According to SevenNet-0+D3(BJ) (machine-learned potential), Hg3PO4Br in P213 has a lowest ω_opt(Γ) (< 0 if imaginary) of 16.10 cm^-1.
According to DFT (PBEsol), KLaO2 in R-3m (on the lattice of KGdO2) has a lowest ω_opt(Γ) (< 0 if imaginary) of 112.1 cm^-1.
According to PBEsol+D3(BJ), ordered Mg0.5Zn0.5Se in P63mc has a lowest ω_opt(Γ) (< 0 if imaginary) of 28.04 cm^-1.
According to PET-OMat-S (machine-learned potential), BiAlS3 in P21/m has a lowest ω_opt(Γ) (< 0 if imaginary) of 42.19 cm^-1.
According to MACE-MPA-0 (machine-learned potential), YbSi in Cmcm (+1.6% uniaxial strain along [100]) has a lowest ω_opt(Γ) (< 0 if imaginary) of 62.85 cm^-1.
According to PBE+D3, a freestanding sheet of H2ZnO2 (+0.5% biaxial strain in its plane) has a lowest ω_opt(Γ) (< 0 if imaginary) of 215.4 cm^-1.
At the DFT (PBEsol) level, Al4PN3 in P-43m shows a lowest ω_opt(Γ) (< 0 if imaginary) of 236.5 cm^-1.
According to PET-OMat-S (machine-learned potential), Ag2PbGeS4 in C2/m has a lowest ω_opt(Γ) (< 0 if imaginary) of -76.61 cm^-1.
According to PBE+D3(BJ), zirconium diselenide (ZrSe2) in P-3m1 has a lowest ω_opt(Γ) (< 0 if imaginary) of 111.9 cm^-1.
At the r2SCAN meta-GGA level, cesium hexafluorosilicate (Cs2SiF6) in Fm-3m shows a lowest ω_opt(Γ) (< 0 if imaginary) of 65.85 cm^-1, a mean electronic dielectric constant ε_∞ of 1.967, a direction-averaged n(0) of 1.403 and a double refraction (n_e − n_o) of 0.000. As measured, it has a refractive index of 1.38 (at 589.3 nm).
At the CHGNet 0.3.0 (machine-learned potential) level, SnZnPF in P4/mmm shows a lowest ω_opt(Γ) (< 0 if imaginary) of -257.1 cm^-1.
At the r2SCAN meta-GGA level, WNi2Al in Fm-3m shows a lowest ω_opt(Γ) (< 0 if imaginary) of 150.0 cm^-1.
At the r2SCAN meta-GGA level, a sheet of NbWTe4 (+1% biaxial strain in its plane) shows a lowest ω_opt(Γ) (< 0 if imaginary) of 71.44 cm^-1.
At the GFN1-xTB (tight binding) level, NbWS4 in P-6m2 shows a lowest ω_opt(Γ) (< 0 if imaginary) of 14.78 cm^-1.
According to DFT (PBE), Tl3ClBr2 in P-6m2 has a lowest ω_opt(Γ) (< 0 if imaginary) of 16.69 cm^-1, a mean electronic dielectric constant ε_∞ of 4.407 and a direction-averaged n(0) of 2.099.
At the PW91 level, ordered K0.5Li0.5Te in P63/mmc (at 3 GPa) shows a lowest ω_opt(Γ) (< 0 if imaginary) of -39.23 cm^-1.